Crystal  Space group  System  Method  Remark  Bulk modulus B0 [GPa]  experiment
PdPt5Ge2Si  #38  -  PET-OMat-S (machine-learned potential)  -  178  -
Y3Sc2InN6  Cm  -  SevenNet-0 (machine-learned potential)  -  161  -
scandium indium gallium oxide (ScInGa2O6)  #146  -  SevenNet-l3i5 (machine-learned potential)  -  160  -
Nb-W-Al compound NbWAl10  #149  -  MACE-MPA-0 (machine-learned potential)  -  143  -
AgGeF6  #2  -  WC  -  45  -
Mg-Al compound MgAl  #123  -  r²SCAN  -  61  -
CdCu5  P6/mmm  -  GGA-PBEsol  -  127  -
YIn3  Pm-3m  on the lattice of YTl3  LDA  -  49  -
Mn-Fe-Pt-Pd compound MnFePtPd  #47  -  MACE-MPA-0 (machine-learned potential)  not the ground state  179  -
yttrium aluminum oxide (YAlO3)  #74  -  SevenNet-0 (machine-learned potential)  -  182  YAlO3 (GdFeO3-type perovskite, Pnma): bulk modulus 192 GPa (isothermal, from high-pressure compression)
Cd2HgZnS4  P3m1  -  Stillinger-Weber (force field)  -  73  -
platinum arsenide (PtAs2)  #15  -  LDA  -  110  PtAs2 (cubic pyrite, Pa-3): bulk modulus 224 GPa (powder, synchrotron X-ray diffraction in diamond anvil cell)
Ga4TeSeS2  #156  -  SevenNet-l3i5+D3(BJ) (machine-learned potential)  -  28  -
CdHgS2  P-4m2  -  GGA-PBE  -  52  -
fcc Au  -  -  r²SCAN  -  154  bulk modulus 173.2 GPa (300 K)
Sr3NBi  Pm-3m  -  PBEsol+D3(BJ)  -  52  -
Li3Cl2F  #139  -  SevenNet-0+D3(BJ) (machine-learned potential)  -  34  -
calcium titanium vanadium oxide (Ca2TiVO6)  #123  -  PET-OMat-S (machine-learned potential)  -  174  -
CuTa  Pm-3m  -  GGA-PBEsol  -  206  -
tantalum niobium carbide (TaNbC2)  #123  -  GGA-PBEsol  -  334  -
Pt3N  P6322  -  PET-OMat-S (machine-learned potential)  -  217  -
Ga4AsSb3  #215  -  GGA-PBE  -  45  -
hcp Ni  #194  -  PET-OMat-S (machine-learned potential)  -  204  Ni (phase not stated): bulk modulus 186 GPa (measurement temperature between 1 and 300 K)
rhombohedral perovskite RbGeI3  -  -  PET-OMat-S (machine-learned potential)  -  7  -